First-principles data

B3 AlAs, +4.5% [001]/[110] shear strain by LDA → effective mass of electrons 0.31 m₀ [experiment: unstrained AlAs (zincblende, F-43m): electron mass 0.35 m_e (300 K)]
orthorhombic ZrSiGe2S8 in No. 71 by MACE-MPA-0 (machine-learned potential) → cell volume per atom 20.7 Å³/atom
rhombohedral TiTaCSi in No. 160 by MACE-MPA-0 (machine-learned potential) (remark: without LO-TO splitting) → top zone-centre optical mode 547 cm-1
Sn2S2SeTe in P3m1, +2% biaxial strain in the (0001) plane, other dimensions held by PBE+D3(BJ) → N(E) within ~0.2 eV of EF 0.231 states/eV per atom, E_strained − E_unstrained 7.046 meV/atom, mean biaxial stress (tension positive) 2.276 GPa
tetragonal hafnium vanadium nitride (HfVN2) in No. 123 by MACE-MPA-0 (machine-learned potential) (remark: not the ground state) → cell volume per atom 10.5 Å³/atom
monoclinic ordered Ga0.75Al0.25N in No. 8, +2.4% [001] uniaxial strain, lateral dimensions fixed by HSE06@PBE → calculated lowest direct bandgap 3.504 eV [experiment: Ga0.75Al0.25N (alloy, P63mc): band gap 3.95 eV (film, 106 nm, 300 K, spectroscopic ellipsometry)]
monoclinic intermetallic KYAg8 in No. 12, -4.5% biaxial strain parallel to (001) by GGA-PBE → cell volume per atom 22.7 Å³/atom
orthorhombic intermetallic RuFe in No. 65 by SevenNet-l3i5 (machine-learned potential) (remark: without LO-TO splitting) → top zone-centre optical mode 283 cm-1
GaAlAs2 in P3m1, -2.4% biaxial strain in the (0001) plane by PET-OMat-S (machine-learned potential) → cell volume per atom 22.8 Å³/atom
orthorhombic magnesium tin oxide (MgSnO3) in No. 29 by vdW-DF2 → effective mass of electrons 0.26 m₀
rhombohedral AgFeOTe in No. 160 by SCAN (remark: not the ground state) → net spin moment 1.03 μ_B/atom
trigonal cesium gold sulfide (CsAu3S2) in No. 164 by WC (remark: doubtful: it includes the strain energy of another functional's geometry) → formation energy per atom -0.45 eV atom⁻¹
monoclinic ScAlSi2O7 in No. 5, -1.5% biaxial strain parallel to (100) by rigid-ion Morse (force field) → cell volume per atom 10.6 Å³/atom
Ag2HfMoF12 in Cmmm, +1% uniaxial strain along [010] by PBE0 (remark: doubtful: the step to a band edge, which was taken from another method's bands, may not hold here) → calculated energy gap 1.48 eV
orthorhombic intermetallic Fe2PtNi5 in No. 47 by GGA-PBEsol → first-shell Fe bond distance (max.) 2.573 angstrom
CdCl2-type CoCl2 in No. 166 by rev-vdW-DF2 → net spin moment 1.00 μ_B/atom
FeNiTe2 in P-3m1, -2.4% biaxial strain in the (11-20) plane by GGA-PBEsol → a-axis length 3.846 angstrom, c lattice constant 5.093 angstrom, crystal density 9.204 g/cc, average nearest-neighbor distance 2.532 angstrom, shortest Te nearest-neighbour distance 2.527 angstrom, first-shell Te bond distance (max.) 2.626 angstrom
tetragonal ordered PbSnTe0.5S0.5Se in No. 123, +1.5% biaxial strain parallel to (100) by r2SCAN+rVV10 → cell volume per atom 29.2 Å³/atom
Nb3Co3Ge2Si in P-62m by GGA-PBEsol → cell volume per atom 13.6 Å³/atom
rhombohedral intermetallic Ta4OsFe2Ir in No. 166, -3.6% [0001] uniaxial strain, lateral dimensions fixed by GGA-PBEsol → calculated energy gap 0.00 eV
rhombohedral lithium copper nickel oxide (Li3CuNi3O8) in No. 166 by GGA-PBE (remark: doubtful) → N(E) within ~0.4 eV of EF 0.408 states/eV per atom, spin polarization near the Fermi level 66.43 %, largest local spin magnetic moment μ_spin 0.800 Bohr magnetons
HfNb3O8 in Pmmm, +1.6% biaxial strain in the (001) plane by GGA-PBE → N(E) within ~0.4 eV of EF 0.526 states/eV per atom, E_strained − E_unstrained 10.43 meV/atom, mean biaxial stress (tension positive) 7.565 GPa
tetragonal intermetallic PtAl5 in No. 123 by GGA-PBEsol → N(E) within ~0.2 eV of EF 0.377 states/eV per atom
orthorhombic Na2Bi2O3Se in No. 44 by LDA → calculated lowest direct bandgap 1.589 eV
hexagonal bismuth bromide (BiBr3) in No. 182, -3% biaxial strain parallel to (0001) by r2SCAN+D3(BJ) → cell volume per atom 32.6 Å³/atom [experiment: unstrained BiBr3 (C2/m): volume 36.37 Å³/atom (diffraction)]
SiGe in P63/mmc by r²SCAN → longitudinal wave speed cL in a polycrystal 5.201 km s⁻¹, transverse wave speed cT in a polycrystalline solid 2.682 km s⁻¹, Debye temperature from elastic constants 342.0 K
L10 TiGa in No. 123 by GGA-PBE → cell volume per atom 15.8 Å³/atom
Mn2Sb3V3O14 in R-3m by r²SCAN → net spin moment 0.45 μ_B/atom
orthorhombic CuGaSeTe in No. 24, +1% biaxial strain parallel to (001) by revPBE → calculated energy gap 0.00 eV [experiment: CuGaSeTe (I-42d): band gap 1.4 eV (film, optical transmittance and reflectance)]
zinc-blende MgSe in F-43m by GW (G₀W₀@PBE) → calculated energy gap 4.06 eV [experiment: band gap 4.05 eV (zinc blende, 300 K)]
RuIrAg2Al5 in Pmm2 by PET-OMat-S (machine-learned potential) → softest optical mode frequency at q = 0 (negative if unstable) -148.9 cm-1
WZ InAs by GGA-PBE → softest optical mode frequency at q = 0 (negative if unstable) 39.63 cm-1